Task: estimate the r2SCAN+SOC result for GaAl2Bi3 (Imm2).
Answer: ΔE_f 0.03 eV/atom

Task: estimate the DFT (r2SCAN) result for Ca3PbO5 (P-43m).
Answer: ΔE_f -2.23 eV/atom

Task: estimate the PET-OMat-S (machine-learned potential) result for Mg3Y3AgSi2 (P-62m).
Answer: ΔE_f -0.55 eV/atom

Q: What does PET-OMat-S (machine-learned potential) give for AlV₂C (R3m, No. 160)?
A: The ΔE_f is -0.54 eV/atom.
In the lab, AlV2C (P63/mmc) shows a formation enthalpy of -188.3 kJ/mol (298 K, from measured equilibrium temperature).

Q: What does RPA@r2SCAN give for RhSrO₆I (P312, No. 149)?
A: The ΔE_f is -1.28 eV/atom.

Task: estimate the DFT (r2SCAN) result for AlAgNiZr (P6̄m2, No. 187).
Answer: ΔE_f -0.34 eV/atom

Q: What does rev-vdW-DF2 give for SnBiSbTe₄ (R3m, No. 160)?
A: The ΔE_f is -0.21 eV/atom.

Task: estimate the rVV10 result for GeSSe (P3m1).
Answer: ΔE_f -0.17 eV/atom

Q: What does hybrid DFT (HSE06) give for Mg2ZnCd3Se3Te3 (Cm)?
A: The ΔE_f is -0.83 eV/atom.

Q: What does DFT (PBEsol) give for Li₂Sr (P6/mmm, No. 191)?
A: The ΔE_f is 0.05 eV/atom.

Task: estimate the DFT (PBEsol) result for TaMgSb (P4/nmm, No. 129).
Answer: ΔE_f -0.16 eV/atom

Task: estimate the DFT (r2SCAN) result for Bi₂MnTiBaO (Pmmm, No. 47) (remark: doubtful).
Answer: ΔE_f -1.18 eV/atom